Computed values

monoclinic Ba3Si4P6(001) surface (space group No. 11) by r2SCAN+rVV10 -> surface energy 0.77 J/m2
MgSnP2 (space group I-42d) by r2SCAN -> volume 25.0 Å³/atom
white tin (Sn), (301) facet by r2SCAN (remark: perhaps lowered by a distortion) -> surface energy 0.49 J/m2; vs experiment: Sn (I41/amd): mean surface energy = 0.68 J/m² (at the melting point)
layered perovskite Sr2MoO4 (space group I4/mmm) by r2SCAN -> density 5.61 g/cm³, energy above competing phases -7 meV/atom, cohesive energy 5.69 eV/atom, states at Fermi level 0.14 per eV per atom
orthorhombic NaRa3Ti5Ta3O21 (space group No. 36) by Boltzmann equation in r2SCAN -> share of the lattice thermal conductivity that is tunnelling between modes at 300 K by the Boltzmann equation in r2SCAN 60.19 %, mean width of the phonons, as a share of their frequency, at 300 K by the Boltzmann equation in r2SCAN 6.38 %
rhombohedral Ca3FeRhO6 (space group No. 167), temperature: 300 by r2SCAN -> share of the heat-carrying phonons' scattering that is by four-phonon collisions at 300 K by the Boltzmann equation in r2SCAN 8.0 %, free path beyond which half of the heat is carried at 300 K by the Boltzmann equation in r2SCAN 14.7 nm
Mg2CdSe3 (space group Cmc21) by a fit to the RPA's screening (on r2SCAN's bands) -> inverse range of the screening 1.16 Å⁻¹
orthorhombic Li2GeO3 (space group No. 36) by DD-RSH-CAM with spin-orbit coupling -> calculated band gap 8.09 eV; vs experiment: optical gap = 6.0 eV
trigonal Ge2Te3 (space group No. 162) by optB86b-vdW -> calculated band gap 0.00 eV
pyrochlore Sm2Ti2O7 by an optimally tuned hybrid (PBE-based) (remark: 4f levels left out) -> calculated excess of the least direct gap over the band gap, by the optimally tuned hybrid 0.00 eV, tuned share of exact exchange at short range 22.5 %, spread of the Wannier function that it's tuned on 1.25 Å²
rhombohedral PbGe2I6 (space group No. 166) by HSE06 -> density-of-states mass of the holes in HSE06 0.90 mₑ, complexity factor of the holes in HSE06 0.7, hole mass in HSE06, in the lightest direction 0.94 mₑ, hole mass in HSE06, in the heaviest direction 1.98 mₑ, least vertical distance from the holes' band to the next, near its edge, in HSE06 0.20 eV, assured complexity factor of the holes in HSE06 0.7
HgCd2O3 (space group R-3m) by HSE06 -> calculated band gap 1.36 eV